Calculated properties

cubic KTO by SCAN → calculated minimum direct band gap 3.249 eV; vs expt.: smallest direct gap 4.35 eV (single crystal, spectroscopic ellipsometry)
K₂LiAg₃V₂O₈ (P4̄, #81), (001) in-plane biaxial strain of +2%, no out-of-plane cell relaxation by GW (G0W0 from r2SCAN) → calculated minimum direct band gap 3.372 eV
C22H15F2O6P (P1) by r2SCAN+D3(BJ) → calculated minimum direct band gap 3.779 eV
delafossite copper gallium oxide (R3̄m, #166), sheared by +3.38% between the [11̄00] and [0001] axes by r²SCAN → calculated minimum direct band gap 2.135 eV; vs expt.: unstrained CuGaO2 (Pna21): band gap 1.47 eV (powder, diffuse reflectance absorption edge)
SbGaCl₆ (R3̄, #148) by DD-r2SCANH → calculated minimum direct band gap 3.714 eV
C₂N₂Te₃ (Pnma, #62) by evGW0@PBEsol → calculated minimum direct band gap 3.033 eV
Mg₂Cu₃SbO₆ (R3̄c, #167), (101̄0) in-plane biaxial strain of -2.4%, no out-of-plane cell relaxation by N12-SX → calculated minimum direct band gap 2.774 eV
MgBi₂O₆ (P3̄1m, #162) by HSE12 → calculated minimum direct band gap 2.177 eV; vs expt.: MgBi2O6 (P42/mnm): optical gap 1.8 eV (diffuse reflectance)
zinc-blende indium phosphide, sheared by +4.5% between the [001] and [110] axes by r²SCAN → calculated minimum direct band gap 0.858 eV; vs expt.: unstrained InP (cubic, F-43m): band gap 1.34 eV (293 K)
Cu2HgSnTe4 (I-42m), +1.5% biaxial strain in the (100) plane by HSE06 → calculated minimum direct band gap 0.261 eV
LuCuO₃ (Pbcm, #57) by sX-LDA → calculated minimum direct band gap 2.933 eV, median photon energy hν for optical transitions 5.443 eV
C₃H₃N₇O₃ (P1̄, #2), under biaxial strain of +0.8% in the (100) plane by HSE06+D3 → calculated minimum direct band gap 4.462 eV, orientationally averaged effective hole mass (harmonic average) 4.410 m_e, E(ε) − E(0) -0.121 meV atom⁻¹, mean in-plane stress σ_∥ (positive = tensile) 0.210 GPa
La2SiBr2 (R-3m) by DD-r2SCANH → calculated minimum direct band gap 0.970 eV
LiScSn₂O₆ (R3, #146) by r²SCAN → calculated minimum direct band gap 3.469 eV
Sr4SbNBr2 (P21/m) by HSEsol → calculated minimum direct band gap 0.922 eV
Lu₂Cu₂SrPbS₆ (Amm2, #38), +1.5% axial strain along [100] at fixed cross-section by HISS → calculated minimum direct band gap 3.118 eV, orientationally averaged effective hole mass (harmonic average) 1.421 m_e
C2H6Hg2O6S2 (C2/c), at 1.5 GPa by HSEsol+SOC → calculated minimum direct band gap 4.295 eV, orientationally averaged effective hole mass (harmonic average) 1.095 m_e
InAl4PSb4 (I-4), at 1 GPa by HSEsol → calculated minimum direct band gap 2.009 eV, orientationally averaged effective hole mass (harmonic average) 0.238 m_e
antifluorite magnesium germanide (Fm3̄m, #225), uniaxial strain ε = +2% along [001] by HSE06 → calculated minimum direct band gap 1.647 eV, median photon energy hν for optical transitions 3.394 eV, E(ε) − E(0) 2.976 meV atom⁻¹, σ_uniaxial (tensile > 0) 2.312 GPa; vs expt.: unstrained Mg2Ge (Fm-3m): smallest direct gap 1.64 eV
PbZrO3 (Pbam), +1% biaxial strain in the (001) plane by HSE06 → calculated minimum direct band gap 3.891 eV, orientationally averaged effective hole mass (harmonic average) 0.640 m_e, E(ε) − E(0) 1.965 meV atom⁻¹, mean in-plane stress σ_∥ (positive = tensile) 2.101 GPa
CuNbO3 (R-3) by GW (G0W0 from HSE06) → calculated minimum direct band gap 2.271 eV, median photon energy hν for optical transitions 3.907 eV; vs expt.: CuNbO3 (C2/m): smallest direct gap 2.09 eV (powder, diffuse reflectance)
Cs₂SrSnGeSe₄ (Cm, #8) by HSE06 → calculated minimum direct band gap 1.583 eV
trigonal selenium, sheared by +1.5% between the [112̄0] and [0001] axes by mBJ (remark: doubtful: the result may owe much to the strain of another method's geometry) → calculated minimum direct band gap 1.988 eV; vs expt.: unstrained Se (P3221): smallest direct gap 1.95 eV (at an unstated temperature)
InGeP (P3m1, #156), under biaxial strain of -0.75% in the (0001) plane by HSE06 → calculated minimum direct band gap 0.845 eV, E(ε) − E(0) 1.661 meV atom⁻¹, mean in-plane stress σ_∥ (positive = tensile) -1.221 GPa